GeSi₄C₄Sn (space group No. 156)
functional: r2SCAN+rVV10
V/N: 13 Å³/atom

ilmenite-type SnMnO₃ (space group No. 148), at 2.5 GPa
functional: revPBE
V/N: 13 Å³/atom
measured: SnMnO3 (R-3) at ambient pressure: volume 12.02 Å³/atom (diffraction)

fluorite TiO2 (space group Fm-3m)
functional: LDA
V/N: 9 Å³/atom
measured: TiO2 (P42/mnm): volume 10.39 Å³/atom (300 K, diffraction)

Ta4WN4Cl4 (space group P3m1), at 4 GPa
functional: vdW-DF-cx
V/N: 15 Å³/atom

MoGa₇ (space group No. 225)
functional: PBEsol
V/N: 16 Å³/atom

Ga₄Al₃P₇ (space group No. 160), under biaxial strain of +2% in the (0001) plane
functional: PET-OMat-S (machine-learned potential)
V/N: 22 Å³/atom

InGa₂Al₂Sb₅ (space group No. 160), under biaxial strain of +1% in the (0001) plane
functional: PET-MAD-S 1.6 (machine-learned potential)
V/N: 31 Å³/atom

Ba2TiVO6 (space group P4/mmm), +3% uniaxial strain along [001]
functional: PBEsol
V/N: 12 Å³/atom

Co2InBi (space group P21), at 4 GPa
functional: PET-OMat-S (machine-learned potential)
V/N: 16 Å³/atom

Ag₅CuSn₂ (space group No. 6), under biaxial strain of +0.8% in the (001) plane
functional: PET-MAD-S 1.6 (machine-learned potential)
V/N: 18 Å³/atom

Hf₂TiSnS₈ (space group No. 8)
functional: MACE-MPA-0+D3(BJ) (machine-learned potential)
V/N: 21 Å³/atom

Zr₈CN₇ (space group No. 12), +3.6% uniaxial deformation along [100]
functional: PET-MAD-S 1.6 (machine-learned potential)
V/N: 12 Å³/atom

LiAgMgTe2 (space group C2/m)
functional: PBEsol
V/N: 28 Å³/atom

SiGe₇ (space group No. 25)
functional: MACE-MPA-0 (machine-learned potential)
V/N: 23 Å³/atom

L12 LuAl₃
functional: r2SCAN
V/N: 18 Å³/atom

InB₃N₄ (space group No. 12)
functional: vdW-DF2
V/N: 12 Å³/atom